Rh-Pt compound RhPt [P4/mmm], (110) in-plane biaxial strain of -0.8% by DFT-PBEsol -> volume 14 Å³ per atom
YCo$_3$B$_2$ (yttrium cobalt boride) [P6/mmm] by PET-OMat-S (machine-learned potential) -> volume 11 Å³ per atom; vs experimental value: volume = 11.01 Å³/atom (diffraction)
ScInSi2O7 [C2] by MACE-MPA-0 (machine-learned potential) -> volume 12 Å³ per atom
VNbSi2 [Pmmm] by MACE-MPA-0 (machine-learned potential) -> volume 15 Å³ per atom
AgSn2Sb2 [P-3m1], at 2 GPa by PET-MAD-S 1.6 (machine-learned potential) -> volume 24 Å³ per atom
ordered Al$_{0.5}$Ga$_{0.5}$P [P$\bar{4}$m2], -1.5% [110] uniaxial strain by PET-OMAD-S (machine-learned potential) -> volume 20 Å³ per atom
MoGeSi [I4mm], -1.5% uniaxial strain along [001] by DFT-PBEsol -> volume 14 Å³ per atom
YSc2Al2N5 [R3m], at 3 GPa by DFT-PBE -> volume 11 Å³ per atom
Ga$_3$As$_2$Sb [Cm], -1.6% [001] uniaxial strain by DFT-PBE -> volume 26 Å³ per atom
Mg-Pd-Zn compound Mg$_2$PdZn [P4/mmm], +1% [001] uniaxial strain by DFT-PBEsol -> volume 16 Å³ per atom
ordered Ta$_{0.5}$Nb$_{0.5}$Co$_3$ [P4/mmm], +3% [001] uniaxial strain by DFT-PBEsol -> volume 12 Å³ per atom
Hf$_6$Ni$_{16}$Sn$_6$Ge (hafnium nickel tin germanide) [Fm$\bar{3}$m] by DFT-PBE -> volume 15 Å³ per atom
Li$_{16}$Sb$_2$N$_8$O [R$\bar{3}$], at a pressure of 3 GPa by DFT-PBE -> volume 10 Å³ per atom
ZrSe (zirconium selenide) [P6$_3$/mmc] by revPBE -> volume 20 Å³ per atom
beta-gallium monosulfide, P63/mmc starting geometry by PBE+D3(BJ) -> volume 21 Å³ per atom; vs experimental value: volume = 21.57 Å³/atom (diffraction)
Ca2NCl [R-3m], -1% uniaxial strain along [0001] by DFT-PBEsol -> volume 18 Å³ per atom
Ni$_2$InSb (nickel indium antimonide) [P2$_1$], at a pressure of 6 GPa by DFT-PBEsol -> volume 15 Å³ per atom
Hf$_2$ZrVSe$_8$ (hafnium zirconium vanadium selenide) [P$\bar{3}$m1], (0001) in-plane biaxial strain of +1% by PBE+D3(BJ) -> volume 23 Å³ per atom
europium(II) tetraborate (EuB$_4$O$_7$) [Pmn2$_1$] by PBE+U -> volume 9 Å³ per atom; vs experimental value: volume = 8.41 Å³/atom (diffraction)
ordered AlSb$_{0.25}$P$_{0.25}$As$_{0.5}$ [Pm] by DFT-r2SCAN -> volume 24 Å³ per atom
wurtzite aluminium arsenide [P6$_3$mc], (0001) in-plane biaxial strain of +2% by revPBE+D3(BJ) -> volume 23 Å³ per atom; vs experimental value: unstrained AlAs (F-43m): volume = 22.67 Å³/atom (diffraction)
Mn2Pt3Ni3 [P4mm] by DFT-PBEsol -> volume 13 Å³ per atom
MgZn$_2$O$_3$ (magnesium zinc oxide) [Cm] by RPBE -> volume 13 Å³ per atom
ordered In$_{0.75}$Ga$_{0.25}$P$_{0.5}$As$_{0.5}$ [Cm], (001) in-plane biaxial strain of +2% by DFT-PBE -> volume 27 Å³ per atom
CdMnSe2 [Pm], +2% biaxial strain in the (100) plane by DFT (LDA) -> volume 26 Å³ per atom
AuCoAs$_2$ (gold cobalt arsenide) [P$\bar{3}$m1], (10$\bar{1}$0) in-plane biaxial strain of +1.5% by PET-MAD-S 1.6 (machine-learned potential) -> volume 17 Å³ per atom
Na2Fe3P2Cl2 [C2/c] by PET-OMat-S (machine-learned potential) -> volume 19 Å³ per atom
Ba2SiMnS6 [P-3m1] by MACE-MPA-0 (machine-learned potential) -> volume 23 Å³ per atom
Si$_2$GeO$_6$ [C222], (001) in-plane biaxial strain of -2.4% by DFT-PBE -> volume 15 Å³ per atom
ordered Ge$_{0.875}$Sn$_{0.125}$ [P3m1], (0001) in-plane biaxial strain of +1% by GFN1-xTB (tight binding) -> volume 25 Å³ per atom
ordered Sn$_{0.2}$Si$_{0.3}$Ge$_{0.5}$ [R3m], -0.75% [0001] uniaxial strain by DFT-PBE -> volume 25 Å³ per atom
SiC [P63mc], +1% biaxial strain in the (0001) plane by PET-OMat-S (machine-learned potential) -> volume 11 Å³ per atom; vs experimental value: unstrained SiC (24-layer polytype, R3m): volume = 10.37 Å³/atom (diffraction)